Formula, Symmetry, System, Functional, Remark, Result, experiment
3R-molybdenum(IV) selenide, -, -1.5% biaxial strain parallel to (0001), LDA (VWN), -, directional harmonic mean hole mass ⟨1/mh*⟩⁻¹ 1.022 m_e, "MoSe2 (P63/mmc): hole mass = 0.6 m_e (monolayer, 80 K, micro-ARPES)"
GeSi3, P3m1, -, GGA-PBEsol, -, directional harmonic mean hole mass ⟨1/mh*⟩⁻¹ 0.198 m_e, -
Ti3SnO8, "C2/m, no. 12", +2.4% biaxial strain parallel to (001), GGA-PBE, -, directional harmonic mean hole mass ⟨1/mh*⟩⁻¹ 2.629 m_e, -
In3GaAl2N6, Cm, -, GGA-PBEsol, -, directional harmonic mean hole mass ⟨1/mh*⟩⁻¹ 0.340 m_e, -
RbKCa2F6, "Fm-3m, no. 225", +1% strain applied along the [001] axis, r²SCAN, doubtful, directional harmonic mean hole mass ⟨1/mh*⟩⁻¹ 3.737 m_e, -
PbZnTe2, "R3m, no. 160", -, GGA-PBEsol, -, directional harmonic mean hole mass ⟨1/mh*⟩⁻¹ 0.378 m_e, -
Zr7P4O8, "P-1, no. 2", -, GGA-PBE, doubtful, directional harmonic mean hole mass ⟨1/mh*⟩⁻¹ 1.118 m_e, -
niobium(V) oxychloride (NbOCl3), "P4_2/mnm, no. 136", -, rSCAN, doubtful, directional harmonic mean hole mass ⟨1/mh*⟩⁻¹ 1.802 m_e, -
Al6PAs3Sb2, Cm, at 8 GPa, GGA-PBE, -, directional harmonic mean hole mass ⟨1/mh*⟩⁻¹ 0.341 m_e, -
lanthanum orthoniobate (LaNbO4), "P-4m2, no. 115", at the lattice parameters of LuNbO4, GGA-PBE, -, directional harmonic mean hole mass ⟨1/mh*⟩⁻¹ 1.272 m_e, -
ZnGeN2, R-3m, -, PBE+D3(BJ), -, directional harmonic mean hole mass ⟨1/mh*⟩⁻¹ 0.643 m_e, -
Al3SbAs2, "P3m1, no. 156", -, r²SCAN+D3(BJ), -, directional harmonic mean hole mass ⟨1/mh*⟩⁻¹ 0.267 m_e, -
K4CuAgP2, "C2/m, no. 12", "ε_biax = +1.5% in the (100) plane, all other strains zero", GGA-PBE, -, directional harmonic mean hole mass ⟨1/mh*⟩⁻¹ 1.816 m_e, -
Na2MnCl4, "Pbam, no. 55", -1.5% strain applied along the [001] axis, GGA-PBE, doubtful, directional harmonic mean hole mass ⟨1/mh*⟩⁻¹ 2.936 m_e, -
LaLuAl2O6, I-42m, +1.2% biaxial strain in the (100) plane, GGA-PBEsol, -, directional harmonic mean hole mass ⟨1/mh*⟩⁻¹ 0.970 m_e; strain energy Es 3.938 meV atom⁻¹; mean biaxial stress (tension positive) 4.994 GPa, -
ordered Sc0.6In0.4N, "R-3m, no. 166", -, r²SCAN, -, directional harmonic mean hole mass ⟨1/mh*⟩⁻¹ 0.423 m_e, -
Y3NbO7, "Cmmm, no. 65", at 5 gigapascals, GGA-PBE, -, directional harmonic mean hole mass ⟨1/mh*⟩⁻¹ 1.524 m_e, -
SiO2, Pna21, +0.75% shear strain between [100] and [010], optB88-vdW, doubtful, directional harmonic mean hole mass ⟨1/mh*⟩⁻¹ 2.314 m_e, -
Cs2LiIrC6N6, "Fm-3m, no. 225", +2.4% biaxial strain parallel to (001), mBJ, doubtful, directional harmonic mean hole mass ⟨1/mh*⟩⁻¹ 2.496 m_e, -
ordered Ta0.25Nb0.75N, "C2, no. 5", shear strain of +1.5% between the [100] and [001] directions, GGA-PBEsol, "doubtful: the k-points may have missed a band edge, or a crossing of bands", directional harmonic mean hole mass ⟨1/mh*⟩⁻¹ 0.816 m_e, -
InGa2AlSb4, "Pmm2, no. 25", -, r²SCAN, -, directional harmonic mean hole mass ⟨1/mh*⟩⁻¹ 0.096 m_e, -
ScInYGaN4, P2/m, +0.8% uniaxial strain along [100], GLLB-SC, -, directional harmonic mean hole mass ⟨1/mh*⟩⁻¹ 0.556 m_e, -
Li4TaBiNb2O12, "R3, no. 146", "+3% uniaxial deformation along [0001], cell otherwise fixed", r²SCAN+D3(BJ), -, directional harmonic mean hole mass ⟨1/mh*⟩⁻¹ 2.058 m_e; strain energy Es 7.525 meV atom⁻¹; uniaxial stress σ (positive in tension) 7.441 GPa, -
PbSi5N8, "R-3m, no. 166", -, PBEsol+D3(BJ), -, directional harmonic mean hole mass ⟨1/mh*⟩⁻¹ 0.934 m_e, -